| Crystal | Symmetry | System | Functional | Remark | Theoretical E$_{g}$ [eV] | experimental value |
|---|---|---|---|---|---|---|
| Al2 Mn3 Pd1 Zr2 | P3m1 | +1.6% biaxial strain in the (10-10) plane | hybrid DFT (HSE06) | - | 0.0 | - |
| B1 C2 Ca3 Ge3 La6 | C2/m | - | DFT (r2SCAN) | - | 0.0 | - |
| Cr1 Ru3 V4 | P4/mmm | - | WC | - | 0.0 | - |
| InBi2S4 | Pbam | - | hybrid DFT (HSE06) | - | 0.0 | - |
| Mn1 O8 Zn6 | Fm-3m | - | vdW-DF2 | - | 1.2 | - |
| Se7 Ta1 Te1 W3 | P3m1 | - | HSE06+D3(BJ) | - | 0.0 | - |
| Co1 In6 La1 | P4/mmm | - | DFT-LDA | - | 0.0 | - |
| N | P-1 | +1.5% uniaxial strain along [010] | r²SCANh | - | 8.4 | N2 (Pa-3): optical gap = 8.5 eV (film, 6 K, VUV absorption) |
| C$_{2}$H$_{4}$N$_{2}$S$_{2}$ | P2$_{1}$/c | at 3 GPa | HSE06+D3(BJ) | - | 3.2 | - |
| Au2 Ca2 Cu3 | C2/m | +1.2% uniaxial strain along [001] | BEEF-vdW | - | 0.0 | - |
| C4 Hf1 Mo1 Nb2 | C2/m | +1.5% uniaxial strain along [001], other dimensions held | DFT (r2SCAN) | - | 0.0 | - |
| As2 Au5 Sn1 | Immm | - | hybrid DFT (HSE06) | - | 0.0 | - |
| Hf2 Sn1 | I4/mmm | - | hybrid DFT (HSE06) | - | 0.0 | - |
| Li6 O6 Te1 | R-3 | - | DFT-LDA | - | 2.9 | - |
| Ti3Ga | I4/mmm | +3% biaxial strain in the (001) plane, other dimensions held | DFT-LDA | - | 0.0 | - |
| Sc2PtCu2 | I4/mmm | -2.4% uniaxial strain along [110] | hybrid DFT (HSE06) | - | 0.0 | - |
| Br4 Ge1 Pb1 | C2/m | - | optB88-vdW | - | 2.1 | - |
| Mg1 O3 Sn2 | C2/m | -3% biaxial strain in the (001) plane, other dimensions held | DSH | - | 2.4 | - |
| chalcopyrite BeCN$_{2}$ | - | - | hybrid DFT (HSE06) | - | 5.2 | - |
| Be1 Cd5 S5 Te1 | P3m1 | - | hybrid DFT (HSE06) | - | 0.7 | - |
| Ag1 Pd4 | R-3m | - | DFT (r2SCAN) | - | 0.0 | - |
| C5 Hf1 Si2 W2 | R3m | - | DFT (r2SCAN) | - | 0.0 | - |
| Co3 Mn8 Nb1 | P3m1 | - | HSE12s | doubtful: the cell isn't fully relaxed | 0.0 | - |
| As1 La1 Pt2 Sb1 | P4/nmm | - | hybrid DFT (HSE06) | - | 0.0 | - |